First-principles data

With r²SCAN+rVV10, we obtain for Ba6Bi3As (P21/c, no. 14) a volume per atom of 47.1 Å3/atom. With r²SCAN, we obtain for CsScF4 (Cmcm) a volume per atom of 19.4 Å3/atom. With r²SCAN, we obtain for Sc3AgAu (Cmcm, no. 63) a volume per atom of 20.7 Å3/atom. With r²SCAN, we obtain for BaPdInGa (R3m) a volume per atom of 27.0 Å3/atom. Calculations on C13H12BF2N3 (P-1, no. 2) with r²SCAN+rVV10 yield a volume per atom of 9.1 Å3/atom. With r²SCAN, we obtain for CaYCuZn (P4mm) a volume per atom of 22.5 Å3/atom. In experiments on CaB2O4 (Pccn), the volume is 10.35 Å³/atom (diffraction). Calculations on CaB2O4 (Cc, no. 9) with r²SCAN yield a volume per atom of 9.9 Å3/atom. With r²SCAN+U+rVV10, we obtain for Cs3Fe2I8 (C2/m, no. 12) a volume per atom of 45.9 Å3/atom. Calculations on Li2BeBr4 (I-42m) with r²SCAN+rVV10 yield a volume per atom of 25.3 Å3/atom. With r²SCAN, we obtain for Na3Ag5Cl8 (R-3m) a volume per atom of 21.6 Å3/atom. Calculations on NbWRhIr (I-4m2, no. 119) with r²SCAN yield a volume per atom of 15.2 Å3/atom. Calculations on YMn2Ga2C (P4/mmm, no. 123) with r²SCAN yield a volume per atom of 15.1 Å3/atom.